## tetragonal MoTa2 (space group I4/mmm), (110) face, 6.8 Å thick layer
LDA results
DOS within ~0.2 eV of E_F: 1.079 states/eV per atom

## M-O4TaY, Sr_Y defect, 1/4 substitution
TASK results
total magnetization of the cell: 0.996 μ_B
maximum site-projected spin moment: 0.126 μ_B

## hexagonal BaO3Ti (space group P6_3/mmc), Sb_Ti defect (site 1 of 2), 1/6 substitution
HISS results
calculated widest band gap in the vicinity of the Fermi level: 2.645 eV
calculated HOMO-LUMO energy gap ΔE_HL: 1.597 eV
total magnetization of the cell: 1 μ_B
maximum site-projected spin moment: 0.720 μ_B
expt.: undoped BaO3Ti (P4mm): band gap = 3.2 eV

## monoclinic LaNa2S4Sb (space group P2/m)
r²SCAN results
formation energy per atom: -1.45 eV per atom

## monoclinic Au4Pd2Ti (space group C2/m), Sc_Ti defect, 1/4 substitution
r²SCAN results
ΔE_sub: -1.03 eV

## orthorhombic Ca3OSi (space group Imma)
HSEsol results
calculated widest band gap in the vicinity of the Fermi level: 0.534 eV
calculated HOMO-LUMO energy gap ΔE_HL: 0.534 eV
expt.: band gap = 0.87 eV (powder, diffuse reflectance)

## orthorhombic Br2Yb (space group Pbca), (010) face, 13.5 Å thick layer
HSE06 results
conduction band minimum below the vacuum level: 3.17 eV

## rhombohedral B6ClK3O10 (space group R3m), neutral Va_B defect (4-fold site), simulation box of 60 atoms
LDA results
total magnetization of the cell: 3 μ_B
maximum site-projected spin moment: 0.652 μ_B

## trigonal CuIn2Ni2 (space group P-3m1)
r²SCAN results
a-axis lattice constant: 4.148 Å
unit-cell parameter c: 5.288 Å
mass per unit volume: 8.654 g cm⁻³
avg. NN distance r_NN: 2.518 Å
minimum distance between any two atoms: 2.508 Å

## monoclinic Ag8P2Sb (space group C2/m)
r²SCAN results
a-axis lattice constant: 7.937 Å
cell length b: 11.32 Å
unit-cell parameter c: 4.671 Å
mass per unit volume: 8.354 g cm⁻³
avg. NN distance r_NN: 2.585 Å
lattice parameter β (conventional cell): 97.39 degrees

## monoclinic As3Sr (space group C2/m), Ge_As defect (6-fold site), dopant: Ge, 8.33%
rMS-RPBEl results
DOS within ~0.4 eV of E_F: 0.155 states/eV per atom

## cubic FeNi4Zr (space group F-43m)
PBEsol results
net spin moment: 0.61 μ_B/atom